Calculated properties

KNaTe (Pnma) | r2SCAN+rVV10 | mean atomic volume 33 Å³ per atom; vs lab value: volume 33.78 Å³/atom (diffraction)
YI₂Cl (C2/m) | r2SCAN+rVV10 | mean atomic volume 40 Å³ per atom
ZrNb2C2 (R-3m) | r2SCAN meta-GGA | mean atomic volume 14 Å³ per atom
Al₂CS (I-42d) | r2SCAN+rVV10 | mean atomic volume 15 Å³ per atom
Ce₂Rh₄Pt₂B (P4/mmm) | r2SCAN meta-GGA | mean atomic volume 16 Å³ per atom
YPt₅Ga₂ (I4/mmm) | r2SCAN meta-GGA | mean atomic volume 16 Å³ per atom
Nb₆Mo₅Rh (Immm) | r2SCAN meta-GGA | mean atomic volume 17 Å³ per atom
IrIn2 (Fm-3m) | r2SCAN meta-GGA | mean atomic volume 21 Å³ per atom
PrCuGe₂ (Cmcm) | r2SCAN meta-GGA | mean atomic volume 20 Å³ per atom
Pt₅AlP (P4/mmm) | r2SCAN meta-GGA | mean atomic volume 15 Å³ per atom
Fe₃NiP₂ (P-62m) | r2SCAN meta-GGA | mean atomic volume 11 Å³ per atom
ZnB4O7 (Cmcm) | r2SCAN meta-GGA | mean atomic volume 8 Å³ per atom
forsterite (Mg2SiO4) (Pnma) | r2SCAN+rVV10 | mean atomic volume 10 Å³ per atom; vs lab value: volume 10.31 Å³/atom (77 K, diffraction)
L12 MnZn₃ | r2SCAN meta-GGA | mean atomic volume 14 Å³ per atom; vs lab value: volume 14.38 Å³/atom (diffraction)
Sr₂FeAlO₆ (Fm-3m) | r2SCANh | mean atomic volume 11 Å³ per atom
CdBe₂Se₃ (Cmc2₁) | r2SCAN+rVV10 | mean atomic volume 20 Å³ per atom
BaGdZn2Ge2 (P63/mmc) | r2SCAN meta-GGA | mean atomic volume 24 Å³ per atom
Cs2Li3GaO4 (Ibam) | r2SCAN meta-GGA | mean atomic volume 15 Å³ per atom
V₃Ni (Pm-3n) | r2SCAN+rVV10 | mean atomic volume 12 Å³ per atom
LaRuSi₃ (I4mm) | r2SCAN meta-GGA | mean atomic volume 18 Å³ per atom
YCoAl₂ (Cmcm) | r2SCAN meta-GGA | mean atomic volume 18 Å³ per atom
Zr₃Pd₄Sb₄ (I-42m) | r2SCAN meta-GGA | mean atomic volume 23 Å³ per atom
Mo₂Ni₃Ge (R-3m) | r2SCAN meta-GGA | mean atomic volume 12 Å³ per atom
V₂Mo₂O₁₁ (C2/m) | r2SCAN+U | mean atomic volume 13 Å³ per atom